DFT results

According to DFT-LDA, Fe<sub>2</sub>Pt<sub>3</sub> in R-3m (-0.5% (0001) biaxial strain) has a volume per atom of 13.4 Å^3/atom.

According to SevenNet-l3i5+D3(BJ) (machine-learned potential), PbZn<sub>3</sub>Te<sub>4</sub> in P3m1 has a volume per atom of 31.9 Å^3/atom.

According to DFT (PBEsol), rock-salt YS in Fm-3m (at 4.5 GPa) has a volume per atom of 19.5 Å^3/atom. Experiment gives YS (Fm-3m) at ambient pressure a volume of 20.65 Å³/atom (diffraction).

According to DFT-LDA, AlBP<sub>2</sub> in P-6m2 has a volume per atom of 19.3 Å^3/atom.